First-principles data

At the r2SCAN level, a two-dimensional (2D) nanosheet of WS2 shows an average in-plane Young's modulus of the sheet of 148.3 N/m. According to MACE-MPA-0 (machine-learned potential), SnGe3Se2Te2 in C2/m has an E_f of -0.20 eV atom⁻¹. According to PBE, wurtzite ZnO in P63mc (+1.6% uniaxial strain along [1-100], other dimensions held) (remark: without LO-TO splitting) has a highest optical phonon frequency at Γ of 497 cm-1. When ZnO (P63mc) is measured, the highest zone-centre phonon is 552 cm⁻¹ (the silent B1 mode, at 10 K, by inelastic neutron scattering, on a single crystal). According to PBEsol, AgAuY2O4 in P-6m2 has an electron band mass of 0.76 m_e. At the PET-OMat-S (machine-learned potential) level, tetragonal VSrSb2 in I4/mmm, #139 (remark: not the ground state) shows a lowest optical phonon frequency at Γ (imaginary shown as negative) of -47.34 cm-1. According to SevenNet-l3i5+D3(BJ) (machine-learned potential), MgInGaO4 in R3m has a volume per atom of 11.8 Å³/atom. At the r2SCAN level, orthorhombic In2BSb3 in Imm2, #44 (under uniaxial strain of -1.2% in the [001] direction) shows a cell parameter a of 4.281 Å, a lattice constant b of 12.98 Å, a lattice parameter c of 6.167 Å, a density of 5.868 g/cc, a mean distance to the closest neighbouring atom of 2.482 Å and a minimum first-shell distance around B of 2.285 Å. According to PET-OMAD-S (machine-learned potential), tetragonal TaBiBa2O6 in I4/m, #87 (under uniaxial strain of +2.4% in the [001] direction) has a strain energy of 5.558 meV per atom and an applied uniaxial stress (σ > 0 for tension) of 4.610 GPa. At the PBEsol level, hexagonal K3ClBr2 in P-6m2, #187 shows a volume per atom of 33.6 Å³/atom. At the SevenNet-l3i5 (machine-learned potential) level, orthorhombic ZnSiPSb in I212121, #24 shows a G_Hill of 26.68 GPa and a VRH Young's modulus of 70.09 GPa. According to PBEsol, trigonal LuScO3 in P3m1, #156 (under uniaxial strain of -2% in the [1-100] direction) has a strain energy of 0.415 meV per atom and an applied uniaxial stress (σ > 0 for tension) of -0.843 GPa. According to HSE06, a sheet of WMoTe4 has a valence band maximum below the vacuum level of 5.09 eV. At the PBEsol level, trigonal CuSbCl2I2 in P3m1, #156 (under 2 GPa) shows a density of states within about 0.2 eV of the Fermi energy of 0.543 states/eV per atom. At the PET-OMat-S (machine-learned potential) level, orthorhombic PtRuCo2Si8 in Pmm2, #25 shows a volume per atom of 14.3 Å³/atom. According to PBE, trigonal LiAgClBr in P3m1, #156 (+3% (10-10) biaxial strain) has a lattice parameter c of 7.182 Å, a density of 3.546 g/cc, a mean distance to the closest neighbouring atom of 2.538 Å, a minimum first-shell distance around Li of 2.466 Å, a distance from lithium to the furthest atom in its first coordination sphere of 2.626 Å and a strain perpendicular to the (10-10) plane of -3.894 %. At the PBE level, tetragonal Ni6FeMn in P4/mmm, #123 shows a volume per atom of 11.3 Å³/atom.